When zinc manganese antimonide (ZnMnSb2) [P4/nmm, tetragonal] is calculated with PBEsol (remark: not the ground state; doubtful), the density of states N(E) averaged over approximately EF ± 0.2 eV is 0.739 states/eV per atom.

We ran PET-MAD-S 1.6 (machine-learned potential) on ordered Mg0.5Zn0.5O [C2/m, monoclinic] (ε_biax = -1.5% in the (001) plane) and found that its ΔE vs. the undeformed cell is 4.432 meV per atom and its average in-plane normal stress (+ tensile, − compressive) is -5.123 GPa.

We ran rev-vdW-DF2 on an ultrathin sheet of ordered GeSe0.5Te0.5 (both in-plane lattice constants changed by +0.5%) and found that its electron affinity χ is 3.87 eV.

When cubic perovskite FeO3Sr [Pm-3m, cubic] (FM ordering) is calculated with PBE, the V/N is 11.4 Å³/atom.

We ran PBEsol on ordered HgTe0.5S0.5 [R-3m, rhombohedral] (same cell size and shape as In2TeS) and found that its DOS(EF) is 0.630 states/eV per atom and its average Fermi velocity is 6.764 10⁵ m/s.

When europium germanide (EuGe2) [P6/mmm, hexagonal] (under biaxial strain of +3% in the (0001) plane, other dimensions fixed) is calculated with PET-OMat-S (machine-learned potential), the ΔE vs. the undeformed cell is 15.84 meV per atom and the average in-plane normal stress (+ tensile, − compressive) is 3.427 GPa.

When S2Se2SnW [P2/m, monoclinic] is calculated with rev-vdW-DF2, the V/N is 22.5 Å³/atom.

When β-AlGaO3 [C2/m, monoclinic] is calculated with PBE, the V/N is 10.4 Å³/atom.

We ran PBEsol on 6H-ZnSe [P63mc] (started as P63mc) and found that its bulk elastic modulus is 65 GPa. When ZnSe (F-43m) is measured, the bulk modulus is 62.4 GPa.

We ran rSCAN on Zr2GeSi3 [C2/m] (remark: doubtful: it includes the strain energy of another functional's geometry) and found that its heat of formation is -0.66 eV atom⁻¹.

We ran PBEsol on cadmium lithium germanide (Cd2LiGe) [F-43m, cubic] (P = 1.5 GPa) and found that its calculated bandgap energy is 0.00 eV.

We ran PET-MAD-S 1.6 (machine-learned potential) on AsBrCdHg [R3m, rhombohedral] (remark: without LO-TO splitting) and found that its highest Γ-point phonon frequency is 213 cm-1.